Formula, Symmetry, System, Functional, Remark, ω_max(Γ) [cm^-1], experimental value
Li4Fe4As3Bi, "P4mm, #99", -, MACE-MPA-0 (machine-learned potential), without LO-TO splitting, 382, -
Co4GaBi, "P-6m2, #187", -, SevenNet-0 (machine-learned potential), without LO-TO splitting, 209, -
LiBr, -, sheet, DFT (PBEsol), without LO-TO splitting, 328, -
wurtzite BeO, P63mc, +0.8% uniaxial strain along [0001], DFT (PBEsol), without LO-TO splitting, 868, "unstrained BeO (bromellite, P63mc): highest zone-centre phonon = 1097 cm⁻¹ (Raman)"
HfZr2GeS8, "P-4m2, #115", -, MACE-MPA-0 (machine-learned potential), without LO-TO splitting, 324, -
ordered Sc0.5Al0.5N, "P4/mmm, #123", biaxially strained by +1.5% in the (100) plane, DFT (PBE), without LO-TO splitting, 584, -
Cd3SnS2Te2, "P4/mmm, #123", -, PET-OMat-S (machine-learned potential), without LO-TO splitting, 179, -
Ru3Ir2Co, P-3m1, -, PET-OMat-S (machine-learned potential), without LO-TO splitting, 242, -
ordered Si0.5Ge0.5, "P3m1, #156", at a pressure of 3 GPa, DFT (PBE), without LO-TO splitting, 492, "Si0.5Ge0.5 (diamond-type random alloy, Fd-3m): highest zone-centre phonon = 490 cm⁻¹ (film, 300 K, Raman scattering)"
CuGa2SnN4, "P-6m2, #187", -, PET-MAD-S 1.6 (machine-learned potential), without LO-TO splitting, 828, -
NaBr2F, "P4/mmm, #123", -, DFT (LDA), without LO-TO splitting, 292, -
Co6ZrNiGe5, P-6m2, -, PET-OMat-S (machine-learned potential), without LO-TO splitting, 351, -
Si3Ge2Sn, "P3m1, #156", -, PET-MAD-S 1.6 (machine-learned potential), without LO-TO splitting, 477, -
CaSnTi2O6, "P4mm, #99", -, DFT (PBEsol), without LO-TO splitting, 855, -
ordered In0.5Ga0.5P0.5As0.5, "P3m1, #156", -, PET-OMAD-S (machine-learned potential), without LO-TO splitting, 311, -
Ge2InTaO6, "P4/mmm, #123", -, DFT (PBE), without LO-TO splitting, 780, -
hcp Ag, -, "-3.6% (0001) biaxial strain, out-of-plane dimension fixed", DFT (PBE), without LO-TO splitting, 177, -
ordered GaSe0.75S0.25, "P3m1, #156", -, PBE+D3, without LO-TO splitting, 326, "GaSe0.75S0.25 (alloy, P-6m2): highest zone-centre phonon = 324.9 cm⁻¹ (300 K, Raman scattering)"
Ta5As6, P63/mcm, -, SevenNet-0 (machine-learned potential), without LO-TO splitting, 219, -
β-InSe, P63/mmc, -4.5% biaxial strain in the (0001) plane, PET-OMAD-S+D3(BJ) (machine-learned potential), without LO-TO splitting, 250, unstrained InSe (P63/mmc): highest zone-centre phonon = 227 cm⁻¹ (micro-Raman at room temperature)
HfSSe, "P3m1, #156", biaxially strained by -3.6% in the (0001) plane, PBE+D3(BJ), without LO-TO splitting, 327, -
SiO2, "Fd-3m, #227", -, non-SCC DFTB (tight binding), without LO-TO splitting, 1277, SiO2 (P42/mnm): highest zone-centre phonon = 966.2 cm⁻¹ (Raman)
NiCuAl2, "P4/mmm, #123", -, DFT (PBEsol), without LO-TO splitting, 350, -
SbNbO4, "P-1, #2", -, DFT (r2SCAN), without LO-TO splitting, 893, -
ordered Cd0.5Zn0.5Te, "P-4m2, #115", under uniaxial strain of -1% in the [100] direction, MACE-MPA-0 (machine-learned potential), without LO-TO splitting, 155, -
ScCo6AsP3, "P-6m2, #187", -, MACE-MPA-0 (machine-learned potential), without LO-TO splitting, 394, -
Al6N5P, "Cm, #8", -, MACE-MPA-0 (machine-learned potential), without LO-TO splitting, 746, -
LuAl3O6, "R3, #146", -, MACE-MPA-0 (machine-learned potential), without LO-TO splitting, 713, -
GeSiO4, Cmmm, -, DFT (PBEsol), without LO-TO splitting, 871, -
D022 TaAl3, "I4/mmm, #139", -, PW91, "doubtful: differences from other cells or methods may come from unequal k-meshes, smearings or other settings; without LO-TO splitting", 353, -
ordered Ge0.125Si0.875, "P-4m2, #115", -, DFT (r2SCAN), without LO-TO splitting, 509, -
ZnS, "F-43m, #216", in the unit cell of ZnSe, PBE+D3(BJ), without LO-TO splitting, 207, unstrained ZnS (F-43m): highest zone-centre phonon = 276.9 cm⁻¹ (inelastic neutron scattering at room temperature)